With DFT (PBEsol), we obtain for Ba4SbTe2Cl [I4/mmm] a Debye temperature (elastic) of 177.4 K. With PBEsol+DMFT, we obtain for Fe2Co2Al7 [C2/m] a computed band gap of 0.00 eV. With DFT (PBEsol), we obtain for the Na-Mg-Y compound Na3Mg4Y [P4/mmm] a formation energy per atom of 0.08 eV/atom. Calculations on PbHfO3 [I4/mcm] with r2SCANh yield a computed direct gap Eg,dir of 3.416 eV. In experiments on PbHfO3 (perovskite, Pbam), the band gap is 3.4 eV (optical measurement).